Computed values

Task: estimate the PBEsol result for RhMnLiO₄ (#74) (uniaxial strain ε = +2% along [100]).
Answer: magnetic moment 0.43 μ_B/atom

Q: What does revPBE give for a sheet of VOBr?
A: The work function Φ is 4.93 eV.

Task: estimate the PBEsol result for Ti3PtSi4 (Pm).
Answer: volume per atom 14.5 Å³ per atom

Q: What does r²SCAN+rVV10 give for Sn₂NbS₃Se₃ (#156)?
A: The total DOS at the Fermi energy is 0.276 states/eV per atom.

Task: estimate the PBE result for ilmenite ferrous titanate.
Answer: formation energy from the elements -2.19 eV/atom
Experimentally, it has a formation enthalpy of -288.5 kcal/mol (ilmenite).

Q: What does PBE give for AgBiF4 (Cmmm) (remark: doubtful)?
A: The hole effective mass (harmonic mean over directions) is 3.819 mₑ.

Task: estimate the MACE-MPA-0 (machine-learned potential) result for Fe₂Mn (#164).
Answer: lowest optical phonon frequency at Γ (imaginary shown as negative) 124.1 cm^-1

Q: What does PBE give for FeSr₂O₃Cl (#129) (FM)?
A: The highest spin magnetic moment among all atomic sites is 3.725 μB.
Experiment gives FeSr2O3Cl (P4/nmm) an ordered moment of 3.929 μB (for Fe, 4 K, neutron powder diffraction).

Task: estimate the r²SCAN+rVV10 result for WVCN (#160) (remark: doubtful: it includes the strain energy of another functional's geometry).
Answer: formation energy from the elements -0.46 eV/atom

Task: estimate the r²SCAN result for RuCo2NiSi8 (Cm).
Answer: shortest Ru nearest-neighbour distance 2.400 Å and longest Ru bond length in the first coordination shell 2.431 Å

Q: What does PBEsol give for CrWNb₂N₄ (#42)?
A: The lattice parameter a is 5.584 Å, the unit cell dimension b is 5.710 Å, the c-axis lattice parameter is 9.938 Å, the crystallographic density Dx is 10.01 g/cm^3 and the ⟨dNN⟩ is 2.133 Å.

Q: What does optB88-vdW give for rocksalt sodium bromide?
A: The volume per atom is 26.7 Å³ per atom.
Experimentally, it has a volume of 26.65 Å³/atom (305 K, diffraction).